According to HSE06, double perovskite Sr2AlTaO6 [Fm-3m, No. 225] (-1.2% uniaxial strain along [001]) has a calculated energy band gap of 5.22 eV.
At the LDA level, Ga2AlB3N2P4 [Cm, No. 8] (+1.5% biaxial strain in the (001) plane, other dimensions held) (remark: doubtful: the gap is so narrow that the bands may be crossed or inverted) shows a calculated energy band gap of 0.05 eV.
At the TASK level, CdZn5Te6 [P3m1, No. 156] (on the lattice of MgZn5Te6) shows a calculated smallest valence-to-conduction band gap at the same k-point of 2.276 eV.
According to EAM (force field), gamma-TiCu [P4/nmm] (+1.2% biaxial strain in the (100) plane) has an average volume per atom of 14.9 Å³ per atom. In the lab, unstrained TiCu (P4/nmm) shows a volume of 14.22 Å³/atom (diffraction).
According to r2SCAN, InGaAl2Sb2As2 [Cm, No. 8] (+3.6% uniaxial strain along [010], other dimensions held) has a calculated smallest valence-to-conduction band gap at the same k-point of 0.544 eV.
At the HSE06 level, dolomite-type BaB2SnO6 (-0.5% biaxial strain in the (0001) plane) shows a calculated smallest valence-to-conduction band gap at the same k-point of 6.048 eV.
According to r2SCAN, Li2MgBrCl3 [Amm2, No. 38] has an average volume per atom of 20.5 Å³ per atom.
At the r2SCAN level, MgCdB4C4 [P2/m, No. 10] (remark: doubtful: the cell and its end members may not have kept one structure) shows a mixing energy relative to MgB2C2 and CdB2C2 in the Pnnm structure of 7.392 meV per atom.
At the Hartree-Fock level, CaSO2 [Aea2, No. 41] (remark: doubtful: the cell and its end members may not have kept one structure) shows a mixing energy relative to CaO3 and CaS3 in the Aea2 structure of -555.1 meV per atom.
According to PET-OMAD-S (machine-learned potential), SrIrAl4Si2 [P4/mmm, No. 123] has a Voigt–Reuss–Hill shear modulus of 52.69 GPa, a Hill Young's modulus E_H of 131.8 GPa, a C11 of 148.7 GPa, a C12 of 51.81 GPa, a C13 of 60.13 GPa and a C33 of 150.3 GPa.
According to BLYP, In2Al4AsSb5 [P3m1, No. 156] (on the lattice of Ga2Al4AsSb5) has a calculated energy band gap of 0.00 eV.
At the GFN1-xTB (tight binding) level, B7N6Sb [R3m, No. 160] shows a N(E) within ~0.4 eV of E_F of 0.060 states/eV per atom.
At the r²SCAN+D3(BJ) level, GaPSiTe [P3m1, No. 156] shows a calculated smallest valence-to-conduction band gap at the same k-point of 0.774 eV.
According to r2SCAN, InAl3N4 [P3m1, No. 156] (+2.4% biaxial strain in the (0001) plane) has a strain perpendicular to the (0001) plane of -1.380 %.
At the GW (G₀W₀@HSE06) level, KInCl3 [R3] (-0.5% biaxial strain in the (0001) plane) shows a calculated smallest valence-to-conduction band gap at the same k-point of 4.912 eV.
According to PET-OMAD-S (machine-learned potential), LuScN2 [Cmmm] has a frequency of the lowest Γ-point optical mode (negative values denote imaginary frequencies) of 132.0 cm⁻¹.
According to DD-r²SCANH, LiScAlBiO6 [R3] (-3% uniaxial strain along [1-100]) has a calculated smallest valence-to-conduction band gap at the same k-point of 3.569 eV.
At the LDA level, AcAgOSe [P4/nmm, No. 129] shows a hole effective mass m_h* harmonically averaged over directions of 0.348 m_0, a Voigt–Reuss–Hill shear modulus of 38.37 GPa, a Hill Young's modulus E_H of 99.33 GPa, a C11 of 158.3 GPa and a C12 of 54.76 GPa.
According to r2SCAN, CaO2 [Pna21, No. 33] (-3% biaxial strain in the (001) plane) has a calculated smallest valence-to-conduction band gap at the same k-point of 4.232 eV.
According to PBEsol, TaAs [P-6m2] has a C33 of 379.5 GPa, a C44 of 195.9 GPa, a ν_VRH of 0.248, a polycrystalline longitudinal sound velocity of 5.238 km/s, an isotropic aggregate V_S of 3.033 km/s and a Debye temperature from elastic constants of 389.3 K.
According to r2SCAN, Lu2AgSn [Fm-3m, No. 225] has a N(E) within ~0.2 eV of E_F of 0.836 states/eV per atom, a mean Fermi speed of 3.520 10⁵ m/s, an intraband plasma frequency ω_p (isotropic average) of 3.876 eV and a mean ρ_0 × λ over crystal directions of 14.03 10⁻¹⁶ Ω m².
According to HSE06, BaRuPb2O6 [R-3, No. 148] (on the lattice of CaRuPb2O6) has a calculated energy band gap of 0.00 eV.
At the HSE06 level, Hg3SSe2 [C2/c, No. 15] shows an electron band mass of 0.39 m_0.
According to PBEsol, Föppl-structure LiO (+1.5% shear strain between [0001] and [11-20]) (remark: without LO-TO splitting) has a highest optical phonon frequency at Γ of 825 cm⁻¹. When unstrained LiO (P63/mmc) is measured, the highest zone-centre phonon is 790 cm⁻¹ (powder, Raman).
According to HISS, Zr4HfGa [P4/mmm, No. 123] has a calculated energy band gap of 0.00 eV.
At the r2SCAN level, Cu2In [Cmcm] (+1.5% biaxial strain in the (001) plane, other dimensions held) shows a N(E) within ~0.2 eV of E_F of 0.271 states/eV per atom, an energy difference ΔE with respect to the unstrained lattice of 3.531 meV per atom and a mean biaxial stress (tension positive) of 2.393 GPa.
At the HSE06 level, WInAl2 [I4/mmm, No. 139] shows an average volume per atom of 16.6 Å³ per atom.
According to PBEsol, TaV3C4 [Pm-3m, No. 221] has a N(E) within ~0.2 eV of E_F of 0.534 states/eV per atom.
According to MVS, MgFeNi2C [P4/mmm, No. 123] has a magnetization M of 0.42 μB per atom.
At the PBEsol level, Zr2TaSn [Cmcm, No. 63] shows a formation energy per atom of -0.30 eV/atom.
According to r2SCAN, Zr2S [P63/mmc, No. 194] (-1.5% uniaxial strain along [0001]) has an average volume per atom of 20.3 Å³ per atom.
According to HSE06, InWN3 [R3c, No. 161] (on the lattice of YWN3) has a calculated energy band gap of 2.17 eV.